Simulation summary

Crystal  Symmetry  Case  Functional  Remark  Result  measured
AgAlSeS  I212121  -3% biaxial strain in the (001) plane, other dimensions held  DFT-PBE  -  strain energy 17.98 meV atom⁻¹; average in-plane stress (σ$_{xx}$ + σ$_{yy}$)/2 (tensile > 0) -4.356 GPa  -
Al$_2$PAs  R3m  -  LAK  -  V/N 22.1 Å^3/atom  -
SnSe$_2$  P6$_3$/mmc  -  PBE+D3(BJ)  -  calculated band-gap energy 0.00 eV  SnSe2 (phase not stated): band gap = 1.0 eV (indirect, bulk)
MoWTe$_4$  P-6m2  -  MACE-MPA-0+D3(BJ) (machine-learned potential)  -  Voigt–Reuss–Hill shear modulus 28.24 GPa; polycrystalline Young's modulus (Hill) 70.70 GPa; elastic constant C$_{11}$ 141.5 GPa; elastic constant C$_{12}$ 47.71 GPa; elastic constant C$_{13}$ 13.43 GPa; elastic constant C$_{33}$ 54.79 GPa  -
Al$_2$GaN$_3$  Cm  biaxially strained by +1.5% in the (010) plane, cell otherwise fixed  DFT-PBEsol  -  mean NN distance 1.918 Å; shortest Al–neighbor distance in the first coordination shell 1.906 Å; longest Al–neighbour distance in the first coordination sphere 1.931 Å  -
rutile SnO2  P42/mnm  +2.4% shear strain between [100] and [001]  DFT-PBEsol  -  calculated E$_g$ (direct) 0.872 eV  unstrained SnO2 (P42/mnm): band gap = 3.6 eV (bulk)
InSc$_2$YN$_4$  I-4m2  -  DFT-PBEsol  -  elastic constant C$_{13}$ 113.9 GPa; elastic constant C$_{33}$ 344.1 GPa; elastic constant C$_{44}$ 134.8 GPa; ν$_{VRH}$ 0.227; longitudinal sound velocity v$_l$ (polycrystalline) 7.782 km s⁻¹; polycrystalline transverse sound velocity 4.626 km s⁻¹  -
Cr$_3$BaO$_6$  C2/m  -  DFT (r2SCAN)  -  maximum site-projected spin moment 2.830 μB  -
layered hexagonal AlN  -  -  AM05  -  V/N 9.8 Å^3/atom  AlN (P63mc): volume = 10.43 Å³/atom (diffraction)
MoS$_2$  -  2D sheet, under an in-plane biaxial strain of -1.2%  MACE-MPA-0 (machine-learned potential)  -  strain energy 5.458 meV atom⁻¹; average in-plane stress σ$_{2D}$ (+ tensile, − compressive) -2.512 N/m  -
Nb2CSi  R-3m  -  DFT-PBE  -  V/N 14.3 Å^3/atom  -
PbSnI6  -  sheet, +2.4% biaxial strain in its plane  DFT-PBEsol  -  E$_{vac}$ − E$_{CBM}$ 5.25 eV  -
GaSiGe$_2$  P2  -  PET-OMat-S (machine-learned potential)  -  V/N 18.4 Å^3/atom  -
3C-SiC  F-43m  +2.25% biaxial strain in the (110) plane, other dimensions held  DFT (r2SCAN)  -  strain energy 18.80 meV atom⁻¹; average in-plane stress (σ$_{xx}$ + σ$_{yy}$)/2 (tensile > 0) 12.48 GPa  -
CuAlCl4  P-42c  -  DFT (r2SCAN)  -  conduction-band effective mass 0.41 m_e  -
InBr  Cmcm  under uniaxial strain of +1% in the [100] direction  GW (G₀W₀@PBE)  -  calculated band-gap energy 1.84 eV  InBr (Cmcm): band gap = 2.13 eV (an indirect exciton gap, at 2 K, by wavelength-modulated absorption, on a single crystal)
Pb$_3$SnSSe$_2$Te  Pmm2  -  PET-OMat-S (machine-learned potential)  -  V/N 30.1 Å^3/atom  -
Sc$_2$Te$_3$  -  2D sheet, uniaxial ε = -1% along the shortest lattice translation  DFT-PBE  -  ionization potential (IP) 5.24 eV  -
In7As3Sb4  Cm  -  DFT (r2SCAN)  -  lattice parameter along the a axis 19.56 Å; lattice parameter b 4.505 Å; c 11.03 Å; density 5.580 g/cm³; mean NN distance 2.712 Å; conventional unit-cell parameter β 111.8 deg  -
NaAgCl2  R-3m  -  DFT-PBE  -  V/N 22.6 Å^3/atom  -
Sb$_2$GaP$_2$As  P3m1  -  r2SCAN+D3(BJ)  -  V/N 28.7 Å^3/atom  -
SnHf$_3$O$_8$  P-4m2  P = 6 GPa  PET-OMat-S (machine-learned potential)  -  V/N 11.1 Å^3/atom  -
cubic SrCl$_2$  -  -  DFT-PBEsol  -  orientationally averaged electronic relative permittivity ε$_r$,∞ 3.017; mean long-wavelength refractive index 1.737; extraordinary minus ordinary refractive index 0.000  electronic permittivity = 2.7 (fluorite, 80 K), refractive index = 1.6
NbKO$_3$  C2/m  -  DFT (LDA)  doubtful: it includes the strain energy of another functional's geometry  formation energy -2.82 eV/atom  NbKO3 (orthorhombic perovskite, Amm2): formation enthalpy = -1336 kJ/mol (powder, 298 K, oxide melt solution calorimetry with thermochemical cycle)